{"formula": "BiInSe3", "sg": "R3m", "xc": "r2SCANh", "calculated band gap [eV]": 1.41, "experimental value": "BiInSe3 (alloy, R-3m): band gap = 0.85 eV (film, optical)"}
{"formula": "Ba3GeO", "sg": "Imma", "xc": "HISS+SOC", "calculated band gap [eV]": 0.35, "experimental value": "Ba3GeO (orthorhombic inverse perovskite, Pnma): band gap = 0.58 eV (ceramic, 300 K, diffuse reflectance)"}
{"formula": "Mg₃BeSe₄", "sg": "P4̄3m, cubic", "xc": "HSE06 hybrid DFT", "calculated band gap [eV]": 3.71}
{"formula": "NaK₃ZrSe₄", "sg": "P4̄3m, cubic", "xc": "r2SCAN0", "calculated band gap [eV]": 3.67}
{"formula": "Mg2Al2Se5", "sg": "P-3m1", "xc": "DFT-LDA", "calculated band gap [eV]": 1.10}
{"formula": "HfSiO4", "sg": "I-4m2", "xc": "DD-r2SCANH", "calculated band gap [eV]": 9.02, "experimental value": "HfSiO4 (amorphous): band gap = 6.0 eV"}
{"formula": "ordered In₀.₂₅Ga₀.₇₅As", "sg": "Pm, monoclinic", "xc": "MGGAC", "calculated band gap [eV]": 1.35, "experimental value": "In0.25Ga0.75As (alloy, F-43m): band gap = 1.18 eV (film, strained on GaAs, optical measurement)"}
{"formula": "NaAlS₂", "sg": "R3̄m, rhombohedral", "xc": "HSE06 hybrid DFT", "calculated band gap [eV]": 3.55}
{"formula": "CaIn2TiO6", "sg": "R3", "case": "at 3 GPa", "xc": "DD-r2SCANH", "calculated band gap [eV]": 5.31}
{"formula": "RbCoF₆", "sg": "R3̄m, rhombohedral", "case": "same cell size and shape as RbIrF₆", "xc": "HSE06 hybrid DFT", "calculated band gap [eV]": 2.63}
{"formula": "Ag₂ZnGeS₄", "sg": "Pc, monoclinic", "xc": "HSE06 hybrid DFT", "calculated band gap [eV]": 2.29, "experimental value": "Ag2ZnGeS4 (phase not stated): band gap = 2.5 eV (powder)"}
{"formula": "LuHfSbO₆", "sg": "P312, trigonal", "xc": "HSE06 hybrid DFT", "calculated band gap [eV]": 4.97}
{"formula": "Sc₄YAlN₆", "sg": "Amm2, orthorhombic", "xc": "HSE06 hybrid DFT", "calculated band gap [eV]": 1.19}
{"formula": "WO₂F₂ (tungsten difluoride dioxide)", "sg": "Cmcm, orthorhombic", "xc": "HSE06 hybrid DFT", "calculated band gap [eV]": 4.21}
{"formula": "Mg₂Sc₂Ag₃Zn", "sg": "P4̄m2, tetragonal", "xc": "HSE12s", "calculated band gap [eV]": 0.00}
{"formula": "TiV₂Cr", "sg": "P4/mmm, tetragonal", "xc": "DFT (PBEsol)", "calculated band gap [eV]": 0.00}